Calculated properties

Compound & Symmetry & Functional & Result & measured \\
\hline
ordered PbHgSe$_{0.5}$S$_{0.5}$Te & Pmm2, No. 25 & PBEsol & mean atomic volume 36 Å³ per atom & - \\
rhombohedral CsGeCl3 & R3m & GW (G0W0@LDA) & calculated direct band gap 3.703 eV & - \\
ordered InTe$_{0.25}$Se$_{0.5}$S$_{0.25}$ & P3m1, No. 156 & PBE+D3(BJ) & mean atomic volume 30 Å³ per atom & - \\
ZrC & R3m, No. 160 & PBE & mean atomic volume 16 Å³ per atom & ZrC (Fm-3m): volume 12.98 Å³/atom (298 K, diffraction) \\
Ga$_{2}$Ti$_{2}$Ca & P4/nmm, No. 129 & PBEsol & mean atomic volume 20 Å³ per atom & - \\
MoP & P-6m2, No. 187 & PBE & minimum optical phonon frequency ω$_{min}$ at the Γ point (imaginary modes negative) 393.2 cm⁻¹ & - \\
RuPbSe$_{4}$ & Cmmm, No. 65 & r2SCAN & mean density of states in a window of roughly ±0.4 eV centred on E$_{F}$ 0.905 states/eV per atom; maximum local spin moment 1.159 Bohr magnetons & - \\
ordered YTa$_{0.5}$Nb$_{0.5}$O$_{4}$ & C2, No. 5 & PBEsol & CBM effective mass 2.59 mₑ & - \\